{"formula": "Pd6SiGe2", "sg": "P-6", "xc": "r²SCAN", "remark": "doubtful: it includes the strain energy of another functional's geometry", "formation enthalpy [eV atom⁻¹]": -0.6}
{"formula": "SnSe₂", "sg": "Fd3̄m, cubic", "observed": "SnSe2 (P-3m1): formation enthalpy -120 kJ/mol, or -0.43 eV/atom (298 K, thermochemical tables)", "xc": "SCAN", "remark": "doubtful: it includes the strain energy of another functional's geometry", "formation enthalpy [eV atom⁻¹]": -0.3}
{"formula": "ordered Al₀.₁₂₅In₀.₁₂₅Ga₀.₇₅As", "sg": "Pm, monoclinic", "xc": "PBE+D3", "remark": "doubtful: it includes the strain energy of another functional's geometry", "formation enthalpy [eV atom⁻¹]": -0.3}
{"formula": "YTiGe", "sg": "P4/nmm, tetragonal", "xc": "GGA-PBEsol", "formation enthalpy [eV atom⁻¹]": -0.8}
{"formula": "ordered In₀.₅Ga₀.₅P", "sg": "Pmc2₁, orthorhombic", "xc": "PBEsol+D3(BJ)", "remark": "doubtful: it includes the strain energy of another functional's geometry", "formation enthalpy [eV atom⁻¹]": -0.2}
{"formula": "ordered Ga₀.₈Al₀.₂Sb₀.₂As₀.₈", "sg": "Cm, monoclinic", "xc": "GGA-PBE", "formation enthalpy [eV atom⁻¹]": -0.3}
{"formula": "Ga₃PAsSb", "sg": "P3m1, trigonal", "xc": "MS2", "remark": "doubtful: it includes the strain energy of another functional's geometry", "formation enthalpy [eV atom⁻¹]": -0.2}
{"formula": "ordered MnSb₀.₂₅As₀.₇₅", "sg": "P6̄m2, hexagonal", "xc": "GGA-PBE", "formation enthalpy [eV atom⁻¹]": -0.2}
{"formula": "CaPbTi2O6", "sg": "Pmm2", "xc": "GGA-PBEsol", "formation enthalpy [eV atom⁻¹]": -2.8}
{"formula": "NaAlF₄", "sg": "Cmcm, orthorhombic", "xc": "PBEsol+D3", "remark": "doubtful: it includes the strain energy of another functional's geometry", "formation enthalpy [eV atom⁻¹]": -3.4}
{"formula": "CsRbSnBr₆", "sg": "F4̄3m, cubic", "xc": "GGA-PBE", "formation enthalpy [eV atom⁻¹]": -1.3}
{"formula": "Li₄SrN₂", "sg": "I4₁/amd, tetragonal", "xc": "MACE-MPA-0 (machine-learned potential)", "formation enthalpy [eV atom⁻¹]": -0.5}
{"formula": "RuCoNiPdSi₈", "sg": "R3m, rhombohedral", "xc": "PET-OMat-S (machine-learned potential)", "formation enthalpy [eV atom⁻¹]": -0.3}
{"formula": "FeCoB₂", "sg": "Pmn2₁, orthorhombic", "xc": "GGA-PBE", "formation enthalpy [eV atom⁻¹]": -0.4}
{"formula": "In₄AlGaSb₆", "sg": "Pm, monoclinic", "xc": "GGA-PBEsol", "formation enthalpy [eV atom⁻¹]": -0.1}
{"formula": "ordered Ti₃Al₀.₇₅In₀.₂₅N", "sg": "Im3̄m, cubic", "xc": "optB88-vdW", "remark": "doubtful: it includes the strain energy of another functional's geometry", "formation enthalpy [eV atom⁻¹]": -1.0}
{"formula": "Td-WSe₂", "observed": "WSe2 (P63/mmc): formation enthalpy -185.3 kJ/mol, or -0.6402 eV/atom (298 K)", "xc": "optB86b-vdW", "remark": "doubtful: it includes the strain energy of another functional's geometry", "formation enthalpy [eV atom⁻¹]": -0.5}
{"formula": "SnGeSe4", "sg": "I-4", "xc": "GGA-PBEsol", "formation enthalpy [eV atom⁻¹]": -0.3}
{"formula": "CaMgCr₄O₈", "sg": "F4̄3m, cubic", "xc": "r²SCAN", "remark": "not the ground state; doubtful: it includes the strain energy of another functional's geometry", "formation enthalpy [eV atom⁻¹]": -2.6}
{"formula": "TiNbCN", "sg": "C2/m", "xc": "PET-MAD-S 1.6 (machine-learned potential)", "formation enthalpy [eV atom⁻¹]": -1.3}
{"formula": "In6SbAs2P3", "sg": "P31m", "xc": "PBE+D3", "remark": "doubtful: it includes the strain energy of another functional's geometry", "formation enthalpy [eV atom⁻¹]": -0.2}
{"formula": "ordered SnS₁.₅Te₀.₅", "sg": "P2₁/m, monoclinic", "xc": "PBE+D3(BJ)", "formation enthalpy [eV atom⁻¹]": -0.4}
{"formula": "ordered PbGeS₀.₅SeTe₀.₅", "case": "isolated sheet", "xc": "GGA-PBE", "formation enthalpy [eV atom⁻¹]": -0.2}
{"formula": "Pt2Si", "sg": "P-62m", "observed": "Pt2Si (I4/mmm): formation enthalpy -213 kJ/mol (298 K)", "xc": "rSCAN", "remark": "doubtful: it includes the strain energy of another functional's geometry", "formation enthalpy [eV atom⁻¹]": -0.6}
{"formula": "Ru₂NiCu", "sg": "R3̄m, rhombohedral", "xc": "PET-OMat-S (machine-learned potential)", "formation enthalpy [eV atom⁻¹]": 0.2}
{"formula": "In₂ScAlO₆", "sg": "R3, rhombohedral", "xc": "GGA-PBE", "remark": "doubtful: it includes the strain energy of another functional's geometry", "formation enthalpy [eV atom⁻¹]": -2.4}
{"formula": "HfSiO₄", "sg": "I4₁md, tetragonal", "observed": "HfSiO4 (hafnon (zircon structure), I41/amd): formation enthalpy -2050.6 kJ/mol (298 K, drop solution calorimetry)", "xc": "rev-vdW-DF2", "remark": "doubtful: it includes the strain energy of another functional's geometry", "formation enthalpy [eV atom⁻¹]": -3.1}
{"formula": "AgPbSn", "sg": "Fmmm, orthorhombic", "xc": "r²SCAN", "remark": "doubtful: it includes the strain energy of another functional's geometry", "formation enthalpy [eV atom⁻¹]": 0.1}
{"formula": "ordered YSc₁.₅Al₀.₅InN₄", "sg": "Pmm2, orthorhombic", "xc": "PET-OMat-S (machine-learned potential)", "formation enthalpy [eV atom⁻¹]": -1.2}
{"formula": "ordered Si₀.₇₅Ge₀.₂₅", "sg": "P3m1, trigonal", "xc": "PET-OMAD-S (machine-learned potential)", "formation enthalpy [eV atom⁻¹]": 0.0}
{"formula": "ordered Sn₀.₂Ge₀.₈S₀.₂Te₀.₈", "sg": "R3m, rhombohedral", "xc": "PET-OMat-S (machine-learned potential)", "formation enthalpy [eV atom⁻¹]": -0.2}
{"formula": "Ga₆TeSe₅", "case": "isolated sheet", "xc": "LDA", "remark": "doubtful: it includes the strain energy of another functional's geometry", "formation enthalpy [eV atom⁻¹]": -0.5}